First-principles data

PBE predicts that HfWO5 (I4mm) has an electron effective mass m* of 0.47 m_0.
rev-vdW-DF2 predicts that YZnTlC2 (P-4m2) has an enthalpy of formation of 0.84 eV per atom.
PBEsol predicts that B1 LiBr has a volume of 19.8 Å³/atom. In experiments on LiBr (Fm-3m), the volume is 20.81 Å³/atom (diffraction).
r2SCAN predicts that Ga4PAs2Sb (P3m1) has a bulk modulus B of 68 GPa.
LAK gives CsCl-type MgPd (+2% uniaxial strain along [001]) a D(E) averaged from about 0.2 eV below to about 0.2 eV above E_F of 0.410 states/eV per atom, a ⟨v_F⟩ of 6.471 10⁵ m/s and a uniaxial stress (tension positive) of -0.962 GPa.
rigid-ion Morse (force field) predicts that cubic SrTiO3 (+3% uniaxial strain along [001]) (remark: without LO-TO splitting) has a highest phonon wavenumber at q = 0 (without LO–TO splitting) of 694 1/cm. Experiment gives unstrained SrTiO3 (cubic perovskite, Pm-3m) a highest zone-centre phonon of 546.1 cm⁻¹ (single crystal, 300 K, FTIR reflectivity).
PBEsol predicts that KCdSb (P4/nmm) (-2% biaxial strain in the (001) plane) has an energy relative to the unstrained structure of 4.937 meV atom⁻¹ and a half-trace of the in-plane stress tensor (compression negative) of -1.213 GPa.
rigid-ion Morse (force field) predicts that hexagonal Gd2O3 (P-3m1) has a relative energy vs. the Ia-3 polymorph of 116.3 meV atom⁻¹.
LDA gives CuHfTiAs3 (Pmm2) a volume of 16.3 Å³/atom.
PBEsol+U predicts that NaCuO (I4/mmm) (-3% biaxial strain in the (100) plane) has a calculated minimum direct energy gap of 1.531 eV.
r2SCAN gives Sr2ZrSnO6 (P4/mmm) (remark: doubtful: it includes the strain energy of another functional's geometry) an enthalpy of formation of -3.06 eV per atom.
PBE+D3(BJ) gives CsCl-type CsBr (Pm-3m) a volume of 39.8 Å³/atom.
PBEsol predicts that BaSrZr2O6 (I-42m) has an electron effective mass m* of 0.69 m_0.
PBEsol predicts that Mg2SnTiO6 (P4/mmm) has a D_calc of 4.358 g/cm3, an avg. NN distance r_NN of 2.064 Å, a unit-cell parameter a of 3.905 Å, a lattice constant c of 7.774 Å and an average nearest-neighbor distance at the 12-coordinate Mg site of 2.760 Å.
PBEsol gives RuMoN2 (P-3m1) a volume of 9.7 Å³/atom.
MACE-MPA-0+D3(BJ) (machine-learned potential) gives Sn2SSe3 (P-3m1) (-1.5% biaxial strain in the (0001) plane) a volume of 24.4 Å³/atom.